Simulation summary

PW91 run on hexagonal In₂Sr (space group #194) finished: theoretical band gap Eg = 0.00 eV
GGA-PBEsol run on rock-salt LiCl finished: average volume per atom = 16.2 Å3/atom; vs lab value: volume = 17.00 Å³/atom (diffraction)
rSCAN run on LaH3 (space group Fm-3m) (remark: doubtful: the gap is so narrow that the bands may be crossed or inverted) finished: theoretical band gap Eg = 0.10 eV; vs lab value: optical gap = 1.87 eV
r²SCAN run on hexagonal W₂CSi (space group #187) finished: wavenumber of the lowest-lying optical phonon at the Brillouin zone centre (negative if imaginary) = 145.9 cm^-1, basal-plane ρe-ph at 300 K = 29.14 μΩ-cm, c-axis resistivity due to electron-phonon scattering at 300 K = 12.15 μΩ-cm, electron-phonon coupling strength λ = 0.328, electronic mean free path ℓ at 300 K = 8.375 nm
GGA-PBEsol run on orthorhombic PtAgW₂ (space group #25), fixed W₂IrPt cell finished: electron-phonon coupling strength λ = 0.300, electronic mean free path ℓ at 300 K = 7.885 nm
GGA-PBEsol run on cubic BN (space group #216), ε_biax = -3% in the (110) plane finished: theoretical minimum direct band gap = 8.505 eV; vs lab value: BN (hexagonal (layered), P63/mmc): smallest direct gap = 6.42 eV (film, 300 K, photocurrent excitation spectroscopy)
r²SCAN run on rock-salt ScAs (space group #225) finished: electron-phonon coupling strength λ = 0.100, electronic mean free path ℓ at 300 K = 31.22 nm
LDA run on tetragonal SnHfS₄ (space group #82) (remark: doubtful: it relaxed to a cell whose proportions differ from the given one's by over 8%) finished: theoretical band gap Eg = 1.25 eV
PET-OMAD-S (machine-learned potential) run on zinc-blende SiGe (space group F-43m) finished: average volume per atom = 21.2 Å3/atom
GGA-PBEsol run on trigonal Al₃Pt₂ (space group #164), ε_biax = +1.5% in the (0001) plane finished: theoretical band gap Eg = 0.00 eV
GGA-PBEsol run on 2H-SiC (space group #186), initial structure: wurtzite finished: energy relative to the P63mc (form 1) phase = 3.15 meV atom⁻¹
PET-OMAD-S (machine-learned potential) run on tetragonal ordered BeSe₀.₅S₀.₅ (space group #115) finished: transverse sound velocity vt of the polycrystalline aggregate = 4.047 km/s, θD from elastic constants = 535.0 K
GGA-PBEsol run on trigonal Mg₂CaAs₂ (space group #164), at 2 GPa (remark: without LO-TO splitting) finished: ω_max(Γ) = 290 cm^-1
LDA run on rock-salt ZrN (space group Fm-3m) finished: average volume per atom = 11.6 Å3/atom; vs lab value: volume = 11.99 Å³/atom (diffraction)
MACE-MPA-0 (machine-learned potential) run on NiAs-type ScTe, uniaxial [0001] strain of -1.2% finished: average volume per atom = 25.6 Å3/atom
PW91 run on hcp Hf (space group #194) finished: DOS near EF (about ±0.2 eV) = 0.809 states/eV per atom, unscreened plasma energy averaged over polarisation directions = 4.159 eV, basal-plane Drude plasma energy ħω_p = 4.091 eV, c-axis unscreened plasma energy = 4.292 eV, orientation-averaged ρλ product = 13.85 10⁻¹⁶ Ω m², resistivity–mean free path product in the basal plane = 15.22 10⁻¹⁶ Ω m²
GGA-PBEsol run on cubic AuCs (space group #221), ε_biax = +0.5% in the (001) plane finished: bulk elastic modulus = 15 GPa
GGA-PBE run on zinc-blende Sn₀.₅Ge₀.₅ finished: average volume per atom = 29.9 Å3/atom
GGA-PBE run on tetragonal YC₂ (space group #139), uniaxial [001] strain of -2% finished: average volume per atom = 13.8 Å3/atom; vs lab value: unstrained YC2 (I4/mmm): volume = 13.95 Å³/atom (diffraction)
GGA-PBE run on hexagonal LiO (space group #194) finished: average volume per atom = 8.3 Å3/atom; vs lab value: volume = 8.47 Å³/atom (diffraction)
PET-OMAD-S (machine-learned potential) run on tetragonal ordered AlP₀.₂₅As₀.₇₅ (space group #121) finished: formation energy = -0.46 eV/atom
r²SCAN run on InAlP2 (space group P-4m2), -2.4% uniaxial strain along [100] finished: average volume per atom = 22.7 Å3/atom
rev-vdW-DF2 run on CaSi2 (space group I4/mmm) finished: theoretical band gap Eg = 0.00 eV; vs lab value: CaSi2 (3-layer polytype, R-3m): band gap = 0 eV (metallic, no gap)
GGA-PBEsol run on hexagonal Cu₅Ca (space group #191), fixed YCu₅ cell finished: average nearest-neighbor distance ⟨dNN⟩ = 2.534 Å, average of the 18 shortest interatomic distances from the Ca site = 3.083 Å